DFT results

ordered W₀.₇₅Mo₀.₂₅O₃ (P4, #75), -1% biaxial strain in the (001) plane / PBE / lattice parameter along the a axis 5.238 angstrom / mass per unit volume 6.223 g/cm^3 / average nearest-neighbor distance 1.820 angstrom / maximum first-shell W–neighbour separation r_max 1.907 angstrom / (001) out-of-plane strain 0.508 %
Ge4SSe3 (Pm), +1% biaxial strain in the (001) plane / rev-vdW-DF2 / lattice parameter along the a axis 4.416 angstrom / cell parameter along the b axis 3.880 angstrom / c-axis lattice parameter 10.88 angstrom / mass per unit volume 4.981 g/cm^3 / average nearest-neighbor distance 2.540 angstrom / shortest center-to-vertex distance in the S coordination polyhedron 2.430 angstrom
rutile VO2 (P42/mnm), -1.2% uniaxial strain along [001] / PBEsol / lattice parameter along the a axis 4.555 angstrom / c-axis lattice parameter 2.773 angstrom / mass per unit volume 4.788 g/cm^3 / average nearest-neighbor distance 1.901 angstrom / shortest center-to-vertex distance in the O coordination polyhedron 1.901 angstrom / maximum first-shell O–neighbour separation r_max 1.920 angstrom [lab value: unstrained VO2 (rutile, P42/mnm): a = 4.53, c = 2.869 Å (high-temperature tetragonal phase), density = 4.67 g/cm³]
GaAuF₄ (Cmmm, #65) / PBE+D3(BJ) / lattice parameter along the a axis 7.661 angstrom / c-axis lattice parameter 2.980 angstrom / mass per unit volume 6.248 g/cm^3
MoZrHf₂N₄ (P3m1, #156) / PBEsol / lattice parameter along the a axis 3.041 angstrom / c-axis lattice parameter 11.36 angstrom / mass per unit volume 10.95 g/cm^3 / average nearest-neighbor distance 2.234 angstrom / shortest center-to-vertex distance in the N coordination polyhedron 2.203 angstrom / maximum first-shell N–neighbour separation r_max 2.327 angstrom
BaMnO3 (P63cm), +1% uniaxial strain along [0001] / PBEsol / lattice parameter along the a axis 9.827 angstrom / c-axis lattice parameter 4.941 angstrom / mass per unit volume 5.793 g/cm^3 / average nearest-neighbor distance 2.071 angstrom / shortest center-to-vertex distance in the Ba coordination polyhedron 2.763 angstrom / maximum first-shell Ba–neighbour separation r_max 2.877 angstrom [lab value: unstrained BaMnO3 (P63cm): a = 9.847, c = 4.808 Å (diffraction); unstrained BaMnO3 (β, hexagonal, P63/mmc): density = 6.07 g/cm³ (pycnometry)]
PbSnSSe (R3m), +1% biaxial strain in the (0001) plane / PBEsol / lattice parameter along the a axis 4.224 angstrom / c-axis lattice parameter 20.26 angstrom / mass per unit volume 6.954 g/cm^3 / average nearest-neighbor distance 2.931 angstrom / shortest center-to-vertex distance in the Pb coordination polyhedron 2.962 angstrom / maximum first-shell Pb–neighbour separation r_max 3.038 angstrom
Al₂Ga₂In₃P₇ (R3m, #160), +1.2% biaxial strain in the (10-10) plane / LDA / lattice parameter along the a axis 3.942 angstrom / c-axis lattice parameter 68.85 angstrom / mass per unit volume 4.017 g/cm^3 / average nearest-neighbor distance 2.392 angstrom / shortest center-to-vertex distance in the Al coordination polyhedron 2.358 angstrom / maximum first-shell Al–neighbour separation r_max 2.413 angstrom
sodium oxide (Pn3̄m, #224), at 2 GPa / r2SCAN / lattice parameter along the a axis 4.902 angstrom / mass per unit volume 1.747 g/cm^3 / average nearest-neighbor distance 2.123 angstrom / average nearest-neighbor distance at the 2-coordinate Na site 2.123 angstrom [lab value: Na2O (Fm-3m) at ambient pressure: density = 2.39 g/cm³ (298 K)]
Al4PAs3 (R3m), +3% biaxial strain in the (0001) plane / PBEsol / lattice parameter along the a axis 4.097 angstrom / c-axis lattice parameter 38.39 angstrom / mass per unit volume 3.246 g/cm^3 / average nearest-neighbor distance 2.440 angstrom / shortest center-to-vertex distance in the Al coordination polyhedron 2.374 angstrom / maximum first-shell Al–neighbour separation r_max 2.493 angstrom
CuHgSBr (Pmma) / PBE / lattice parameter along the a axis 10.13 angstrom / cell parameter along the b axis 4.133 angstrom / c-axis lattice parameter 9.635 angstrom / mass per unit volume 6.194 g/cm^3 / average nearest-neighbor distance 2.410 angstrom / shortest center-to-vertex distance in the Cu coordination polyhedron 2.278 angstrom [lab value: a = 10.009, b = 4.138, c = 9.184 Å (diffraction, on the paper's own axes); CuHgSBr (orthorhombic): density = 6.58 g/cm³ (295 K, calculated from X-ray cell)]
Pb2TiHfO6 (Amm2), at 1.5 GPa / PBEsol / lattice parameter along the a axis 4.009 angstrom / cell parameter along the b axis 7.968 angstrom / c-axis lattice parameter 8.188 angstrom / mass per unit volume 9.355 g/cm^3 / average nearest-neighbor distance 2.042 angstrom / shortest center-to-vertex distance in the O coordination polyhedron 1.795 angstrom
Ta2NbN3 (P-6) / r2SCAN / lattice parameter along the a axis 5.215 angstrom / c-axis lattice parameter 2.915 angstrom / mass per unit volume 12.02 g/cm^3 / average nearest-neighbor distance 2.081 angstrom
calcium sulfate (F4̄3m, #216) / PBEsol / lattice parameter along the a axis 8.465 angstrom / mass per unit volume 1.491 g/cm^3 / average nearest-neighbor distance 1.599 angstrom / shortest center-to-vertex distance in the Ca coordination polyhedron 2.184 angstrom / maximum first-shell Ca–neighbour separation r_max 2.184 angstrom [lab value: CaSO4 (anhydrite, Cmcm): density = 2.98 g/cm³]
TaSi3C4 (Cm), +1.5% biaxial strain in the (100) plane / PBE / lattice parameter along the a axis 9.676 angstrom / cell parameter along the b axis 2.629 angstrom / c-axis lattice parameter 7.273 angstrom / mass per unit volume 5.897 g/cm^3 / average nearest-neighbor distance 1.798 angstrom / shortest center-to-vertex distance in the Ta coordination polyhedron 2.167 angstrom
Pd₄Se (P4̄2₁c, #114), +1% biaxial strain in the (001) plane / r2SCAN / lattice parameter along the a axis 5.330 angstrom / c-axis lattice parameter 5.620 angstrom / mass per unit volume 10.49 g/cm^3 / average nearest-neighbor distance 2.488 angstrom / shortest center-to-vertex distance in the Pd coordination polyhedron 2.488 angstrom / maximum first-shell Pd–neighbour separation r_max 3.183 angstrom [lab value: unstrained Pd4Se (P-421c): density = 10.74 g/cm³ (pycnometry); unstrained Pd4Se (tetragonal, P-421c): a = 5.234, c = 5.647 Å]
trigonal selenium / PBE+D3(BJ) / lattice parameter along the a axis 4.061 angstrom / c-axis lattice parameter 5.134 angstrom / mass per unit volume 5.365 g/cm^3 / average nearest-neighbor distance 2.444 angstrom / shortest center-to-vertex distance in the Se coordination polyhedron 2.444 angstrom / maximum first-shell Se–neighbour separation r_max 2.444 angstrom [lab value: a = 4.364, c = 4.959 Å (trigonal (A8)), density = 4.79 g/cm³ (α, blue, hexagonal, 293 K)]
Sn₃CuAu₂ (P6₃/mmc, #194), -0.75% biaxial strain in the (0001) plane / r2SCAN / lattice parameter along the a axis 4.257 angstrom / c-axis lattice parameter 16.25 angstrom / mass per unit volume 10.59 g/cm^3 / average nearest-neighbor distance 2.698 angstrom / shortest center-to-vertex distance in the Cu coordination polyhedron 2.622 angstrom / maximum first-shell Cu–neighbour separation r_max 2.735 angstrom
Sc4Co7Ge6 (Im-3m) / PBE / lattice parameter along the a axis 7.850 angstrom [lab value: a = 7.85 Å (U4Re7Si6 type)]
Li2TaNbO6 (R3), -0.75% biaxial strain in the (11-20) plane / PBEsol / lattice parameter along the a axis 5.115 angstrom / c-axis lattice parameter 13.69 angstrom / mass per unit volume 6.125 g/cm^3 / average nearest-neighbor distance 1.927 angstrom / shortest center-to-vertex distance in the Nb coordination polyhedron 1.894 angstrom / maximum first-shell Nb–neighbour separation r_max 2.086 angstrom
ordered Ga₀.₅Al₀.₅As (Cm, #8), -0.8% uniaxial strain along [100] / PBEsol / lattice parameter along the a axis 13.23 angstrom / cell parameter along the b axis 4.028 angstrom / c-axis lattice parameter 6.976 angstrom / mass per unit volume 4.470 g/cm^3 / average nearest-neighbor distance 2.453 angstrom / shortest center-to-vertex distance in the Al coordination polyhedron 2.449 angstrom
ordered In₀.₇₅Ga₀.₂₅N (P4̄3m, #215) / PBEsol / lattice parameter along the a axis 4.864 angstrom / mass per unit volume 6.787 g/cm^3 / average nearest-neighbor distance 2.042 angstrom / shortest center-to-vertex distance in the Ga coordination polyhedron 1.974 angstrom / maximum first-shell Ga–neighbour separation r_max 1.974 angstrom
RePtSe₄ (P3m1, #156) / rev-vdW-DF2 / lattice parameter along the a axis 3.621 angstrom / c-axis lattice parameter 11.41 angstrom / mass per unit volume 8.939 g/cm^3 / average nearest-neighbor distance 2.531 angstrom / shortest center-to-vertex distance in the Re coordination polyhedron 2.553 angstrom / maximum first-shell Re–neighbour separation r_max 2.555 angstrom
α-SnSe (Pnma) / rev-vdW-DF2 / lattice parameter along the a axis 11.72 angstrom / cell parameter along the b axis 4.205 angstrom / c-axis lattice parameter 4.443 angstrom / mass per unit volume 5.995 g/cm^3 / average nearest-neighbor distance 2.775 angstrom / shortest center-to-vertex distance in the Se coordination polyhedron 2.775 angstrom [lab value: a = 11.5, b = 4.15, c = 4.44 Å (orthorhombic GeS-type layered (gamma phase), ceramic, 300 K, Pnma setting, powder XRD, on the paper's own axes), density = 6.18 g/cm³ (theoretical (fully dense) density)]